Simulation summary

SevenNet-0+D3(BJ) (machine-learned potential) run on Cs2F6Pd (Fm-3m, #225) finished: V/N = 20 Å3/atom [experiment: volume = 20.25 Å³/atom (diffraction)]
MACE-MPA-0+D3(BJ) (machine-learned potential) run on N2ScY (P-4m2, #115) finished: V/N = 16 Å3/atom
PET-OMat-S (machine-learned potential) run on ordered Cd0.5Zn0.5Se0.5Te0.5 (R3m, #160) finished: V/N = 24 Å3/atom
rVV10 run on BiO6Sr2Ta (Pmm2, #25) finished: V/N = 17 Å3/atom
revPBE run on CuAu-I ordered In0.5Ga0.5As, -1.5% equibiaxial strain in (001) finished: V/N = 27 Å3/atom
Tersoff (force field) run on 4H-SiC (P63mc), +2.4% biaxial strain in the (0001) plane finished: V/N = 11 Å3/atom [experiment: unstrained SiC (51-layer polytype, R3m): volume = 10.34 Å³/atom (diffraction)]
r²SCAN run on Co2Pt3Si10 (I4/mmm) finished: V/N = 14 Å3/atom
PBEsol run on ordered Mg0.125Cd0.25Zn0.625O (P3m1, #156) finished: V/N = 13 Å3/atom
SevenNet-l3i5 (machine-learned potential) run on R-niobium pentoxide (C2/m, #12), uniaxial strain ε = +1% along [010] finished: V/N = 15 Å3/atom [experiment: unstrained Nb2O5 (C2/m): volume = 14.64 Å³/atom (diffraction)]
PBE run on ordered In0.75Ga0.25Sb0.5As0.5 (P3m1, #156) finished: V/N = 32 Å3/atom
PET-OMAD-S (machine-learned potential) run on HfZr2Nb2N5 (I4mm), at 20 GPa finished: V/N = 10 Å3/atom
MACE-MPA-0 (machine-learned potential) run on Ruddlesden–Popper Ir2O7Sr3 (I4/mmm, #139) finished: V/N = 14 Å3/atom
PBEsol run on B2SiV5 (I4/mcm, #140), uniaxial strain ε = -2% along [001] finished: V/N = 11 Å3/atom [experiment: unstrained B2SiV5 (I4/mcm): volume = 11.38 Å³/atom (diffraction)]
MACE-MPA-0 (machine-learned potential) run on Ba2Mn2Sb2O (P63/mmc), +1% biaxial strain in the (0001) plane finished: V/N = 29 Å3/atom [experiment: unstrained Ba2Mn2Sb2O (P63/mmc): volume = 27.50 Å³/atom (diffraction)]
PBE run on Ni8GeSi7 (Pm), +3.6% uniaxial strain along [001] finished: V/N = 13 Å3/atom
EAM (force field) run on trinickel aluminide (Fm-3m, #225), under 3 GPa finished: V/N = 10 Å3/atom
PBE run on Ge3Ni4Pt (Pm, #6) finished: V/N = 14 Å3/atom
PBEsol run on C2SiW (P3m1, #156), uniaxial strain ε = +1% along [11-20] finished: V/N = 12 Å3/atom
PBE run on N6Nb5Ta (Pmm2, #25), uniaxial strain ε = +2% along [100] finished: V/N = 11 Å3/atom
PET-MAD-S 1.6 (machine-learned potential) run on Li2S4ScTa (P2/m, #10) finished: V/N = 17 Å3/atom
PBE run on CoFeNi (I4mm, #107), +1% equibiaxial strain in (100) finished: V/N = 11 Å3/atom
PBE run on ordered Ga0.6Al0.4As0.6Sb0.4 (I-4m2, #119), uniaxial strain ε = -0.75% along [110] finished: V/N = 26 Å3/atom
PET-OMat-S+D3(BJ) (machine-learned potential) run on orthorhombic perovskite cadmium metastannate, uniaxial strain ε = +2.25% along [010] finished: V/N = 13 Å3/atom
r²SCAN run on Ir2Si (P63/mmc, #194), under 5 GPa finished: V/N = 13 Å3/atom